Calculated properties

Within PW91, In6P3As2Sb (space group P3m1) (biaxial ε∥ = -1.5%, (0001) plane) is found to have a volume of 28.8 Å³/atom.
Y4AgHg2Ga (space group R-3m) was studied in MACE-MPA-0 (machine-learned potential), where its volume equals 24.8 Å³/atom.
Within PBE, Ta3Mo2VC6 (space group Pm) is found to have a volume of 10.6 Å³/atom.
NiCu2Zn (space group P4/mmm) (biaxial ε∥ = +1%, (001) plane) was studied in PBEsol, where its volume equals 11.5 Å³/atom. When unstrained NiCu2Zn (P4/mmm) is measured, the volume is 12.01 Å³/atom (diffraction).
Cd4SSe3 (space group P4/mmm) was studied in r2SCAN, where its volume equals 22.4 Å³/atom.
Mg2CdZnO4 (space group Pm) (-0.8% biaxial strain in the (001) plane) was studied in AM05, where its volume equals 12.9 Å³/atom.
InGaAl3P5 (space group Imm2) (+1.2% biaxial strain in the (010) plane) was studied in PBE+D4, where its volume equals 21.6 Å³/atom.
Within PBEsol, IrMn (space group P4/mmm) is found to have a volume of 12.7 Å³/atom. When it is measured, the volume is 13.53 Å³/atom (diffraction).
Within CHGNet 0.3.0 (machine-learned potential), trimanganese tetroxide (space group Fd-3m) is found to have a volume of 11.8 Å³/atom. In experiments on Mn3O4 (I41/amd), the volume is 11.25 Å³/atom (295 K, diffraction).
HfSi5Ge6 (space group P3m1) was studied in PET-MAD-S 1.6 (machine-learned potential), where its volume equals 22.5 Å³/atom.
LaY3O6 (space group P3m1) was studied in PBEsol, where its volume equals 13.9 Å³/atom.
Within MACE-MPA-0 (machine-learned potential), V3InN4 (space group Pm-3m) (remark: not the ground state) is found to have a volume of 10.2 Å³/atom.